Benchmark for α-HgS (P3121)

Band gap: calculated: HSE 2.52 eV; r²SCAN 1.92 eV | expt.: 2.0 eV (red form)
Density: calculated: r²SCAN 7.62 g/cm³ | expt.: 8.1 g/cm³ (trigonal, red, 293 K)
Formation energy: calculated: r²SCAN -0.24 eV/atom | expt.: -58.2 kJ/mol, or -0.302 eV/atom (formation enthalpy, 298 K, red form)
Bulk modulus: calculated: r²SCAN 17 GPa | expt.: 19.4 GPa (α (cinnabar), 298 K)
Volume: calculated: r²SCAN 25.35 Å³/atom | expt.: 23.55 Å³/atom (diffraction)